{"compound": "Ti2HgC", "space_group": "P63/mmc", "method": "DFT-r2SCAN", "formation energy [eV atom⁻¹]": -0.7}
{"compound": "Li7Pt4Bi4", "space_group": "P-43m", "method": "r²SCAN+rVV10", "crystallographic density Dx [g/cm^3]": 10.40, "formation energy with respect to competing phases [meV/atom]": 0, "cohesive energy [eV atom⁻¹]": 3.60, "total DOS at the Fermi energy [per eV per atom]": 0.28}
{"compound": "SnInSbO6", "space_group": "P312, No. 149", "method": "DD-r²SCANH with spin-orbit coupling", "Eg^dir − Eg (DD-r2SCANH) [eV]": 0.09}
{"compound": "HgCsCl3", "space_group": "P3221, No. 154", "method": "r²SCAN+rVV10", "atomic volume [A^3/atom]": 31, "lab value": "HgCsCl3 (P21/c): volume = 31.11 Å³/atom (diffraction)"}
{"compound": "LaKO2", "space_group": "P4/nmm, No. 129", "method": "r²SCAN+rVV10", "atomic volume [A^3/atom]": 23, "lab value": "LaKO2 (R-3m): volume = 18.49 Å³/atom (diffraction)"}
{"compound": "Re2Bi4O13", "space_group": "P-1, No. 2", "method": "r²SCAN+rVV10", "formation energy [eV atom⁻¹]": -1.6}
{"compound": "rutile-type ZrO2", "space_group": "P42/mnm, No. 136", "method": "r²SCAN, from the elastic constants", "longitudinal sound velocity vl (polycrystalline average) [km s⁻¹]": 8.07, "polycrystalline transverse sound velocity [km s⁻¹]": 4.32, "ΘD (elastic) [K]": 598, "lab value": "ZrO2 (phase not stated): longitudinal speed of sound = 7020 m/s (ceramic, sample density 5.70 g/cm3), transverse speed of sound = 3660 m/s, or 3.66 km/s (ceramic, sample density 5.70 g/cm3)"}
{"compound": "NIBr", "space_group": "C2/m, No. 12", "method": "r²SCAN+rVV10", "magnetic moment per atom [Bohr magnetons per atom]": 0.0}
{"compound": "BaPdCd", "space_group": "P63/mmc", "method": "isotropic Eliashberg theory in PBEsol", "isotropic Eliashberg Tc [K]": 0.0}
{"compound": "MoSi2-type Ti2Pd", "space_group": "I4/mmm", "method": "DFT-r2SCAN", "atomic volume [A^3/atom]": 16, "lab value": "volume = 16.00 Å³/atom (diffraction)"}
{"compound": "Ga5CoY", "space_group": "P4/mmm, No. 123", "method": "DFT-r2SCAN", "current spin polarization (I_maj − I_min)/(I_maj + I_min) [%]": 0.0, "minimum plasma frequency over all directions [eV]": 3.65, "ħω_p (largest principal component) [eV]": 5.27, "resistivity–mean free path product [10⁻¹⁶ Ω m²]": 16.7, "lowest principal value of the ρλ tensor [10⁻¹⁶ Ω m²]": 14.0, "resistivity × electron MFP, worst axis [10⁻¹⁶ Ω m²]": 27.6}
{"compound": "Rb2GeF6", "space_group": "P-3m1, No. 164", "method": "DFT-r2SCAN", "formation energy [eV atom⁻¹]": -3.0}
{"compound": "NaNbN2", "space_group": "Pna21", "method": "DFT-r2SCAN", "calculated lowest direct bandgap [eV]": 2.89}
{"compound": "tetragonal double perovskite WCdSr2O6", "method": "DFT-HSE06", "formation energy [eV atom⁻¹]": -2.4}
{"compound": "PdY2Ge3", "space_group": "P6/mmm, No. 191", "method": "r²SCAN, from the optical spectrum", "plasma frequency ωp of the free electrons [eV]": 3.29}
{"compound": "Ag3Sr7", "space_group": "P63mc, No. 186", "method": "DFT-r2SCAN", "atomic volume [A^3/atom]": 41}
{"compound": "L12 Pt3Pb", "space_group": "Pm-3m", "system": "wavelength: 633, thickness: 10", "method": "r²SCAN, from the optical spectrum", "plasma frequency ωp of the free electrons [eV]": 2.15}
{"compound": "AuLiS2", "space_group": "C2/m, No. 12", "method": "DFT-r2SCAN", "crystallographic density Dx [g/cm^3]": 5.74, "formation energy with respect to competing phases [meV/atom]": 24, "cohesive energy [eV atom⁻¹]": 3.33}
{"compound": "Li2B3N3Br2", "space_group": "P321", "method": "rev-vdW-DF2", "crystallographic density Dx [g/cm^3]": 2.53, "formation energy with respect to competing phases [meV/atom]": 29}
{"compound": "GaBr2O6Cl", "space_group": "P1, No. 1", "system": "gap: HSE06, wavelength: 589, thickness: 500", "method": "r²SCAN with independent particles and HSE06's gap, where absorption reaches 1 per μm", "remark": "by direct transitions alone, 0.48 eV above the indirect gap", "absorption onset (α = 1 μm⁻¹) [eV]": 3.94}
{"compound": "defect chalcopyrite HgGa2S4", "space_group": "I-4", "method": "an optimally tuned hybrid with spin-orbit coupling", "calculated bandgap energy [eV]": 3.0, "lab value": "band gap = 2.84 eV (300 K, same data interpreted as direct gap, unpolarized, optical measurements)"}
{"compound": "Tl5Se2I", "space_group": "I4/mcm, No. 140", "method": "DFT-PBE", "atomic volume [A^3/atom]": 35}
{"compound": "Rh3YC", "space_group": "Pm-3m, No. 221", "method": "DFT-r2SCAN", "magnetic moment per atom [Bohr magnetons per atom]": 0.0}
{"compound": "Al3PdLa3Ge2", "space_group": "P-62m, No. 189", "method": "DFT-PBEsol", "ρ(300 K) [μΩ-cm]": 83}